PET-OMat-S (machine-learned potential) run on CaYLi2Sn2 (space group #164) finished: mean atomic volume = 24.5 Å3/atom
rev-vdW-DF2 run on IrRh6In (space group #123), +3% uniaxial deformation along [001], cell otherwise fixed finished: calculated VBM–CBM gap = 0.00 eV
HSE12s+SOC run on CaAg (space group #221) finished: mean atomic volume = 26.8 Å3/atom [expt.: CaAg (Cmcm): volume = 27.05 Å³/atom (diffraction)]
mBEEF run on HfRh6Sn (space group #123) finished: electronic DOS in a window of about ±0.2 eV centered on the Fermi energy = 0.675 states/eV per atom
PET-OMat-S (machine-learned potential) run on Co4NiAl3 (space group #99) finished: VRH shear modulus G = 50.88 GPa, aggregate Young's modulus Y (VRH) = 137.6 GPa, elastic modulus C11 = 179.3 GPa, elastic modulus C12 = 170.3 GPa, elastic modulus C13 = 121.8 GPa, elastic modulus C33 = 207.0 GPa
SevenNet-l3i5 (machine-learned potential) run on K2ZrTaO6 (space group Fm-3m) finished: mean atomic volume = 14.1 Å3/atom
LDA run on CsRbNbCl4Br2 (space group #119), uniaxial strain ∥ [001]: -1.5% finished: electronic DOS in a window of about ±0.2 eV centered on the Fermi energy = 1.155 states/eV per atom
SOGGA run on Sr2Pd4As3Pb (space group #115) finished: electronic DOS in a window of about ±0.2 eV centered on the Fermi energy = 0.557 states/eV per atom
HSE06 run on LiCu3ZrTe4 (space group P-43m), +1.2% shear strain between [001] and [110] finished: calculated VBM–CBM gap = 2.17 eV
B1WC run on Ca2VInAl2S8 (space group #111) finished: calculated VBM–CBM gap = 2.17 eV
PBEsol run on CsIn4I5 (space group #166) finished: mean atomic volume = 42.3 Å3/atom
r2SCAN0 run on B6NP4As (space group #156), 2.5 GPa finished: calculated minimum vertical band gap = 1.907 eV
PBEsol run on Cs2Cu2ZrTe4 (space group #21) finished: formation energy per atom = -0.73 eV/atom
rev-vdW-DF2 run on As2SSe2 (space group C2/m), at 0.5 GPa finished: hole eff. mass (directional harmonic avg.) = 0.408 m_0, median of the optical transition energies = 2.379 eV
B3PW91 run on In2GaAlN4 (space group #38) finished: calculated VBM–CBM gap = 2.19 eV
r2SCAN+rVV10 run on V8Ge (space group I4/mmm), on the lattice of Mn8Ge finished: calculated VBM–CBM gap = 0.00 eV
BLYP run on MnZn2WO6 (space group #1), magnetic configuration: parallel finished: mean atomic volume = 11.8 Å3/atom
r²SCAN run on SiCoGe (space group #62), uniaxial strain ∥ [010]: -1% finished: electronic DOS in a window of about ±0.4 eV centered on the Fermi energy = 0.557 states/eV per atom, strain energy per atom = 0.762 meV per atom, stress along the uniaxial loading direction (positive for tension) = -1.706 GPa
PBEsol run on Nb2MoPt (space group #123) finished: formation energy per atom = -0.31 eV/atom
r²SCAN run on ZnTiF6 (space group R-3) finished: calculated VBM–CBM gap = 4.56 eV
PBEsol+DMFT run on La2CuO4 (space group #64) finished: largest lasting magnetic moment of any d shell in the paramagnetic regime = 0.788 Bohr magnetons, largest instantaneous d-shell moment m_inst = 0.917 Bohr magnetons
PET-OMat-S (machine-learned potential) run on NbRu2RhAl2 (space group #99) finished: VRH shear modulus G = 84.22 GPa, aggregate Young's modulus Y (VRH) = 221.2 GPa, elastic modulus C11 = 275.1 GPa, elastic modulus C12 = 136.9 GPa, elastic modulus C13 = 162.1 GPa, elastic modulus C33 = 315.4 GPa
r²SCAN run on Ag3TeSe4 (space group #65), uniaxial strain ∥ [001]: +0.5% finished: mean atomic volume = 22.1 Å3/atom
PET-OMAD-S (machine-learned potential) run on Y2WMoSi2C (space group #8), uniaxial strain ∥ [001]: -1% finished: mean atomic volume = 17.1 Å3/atom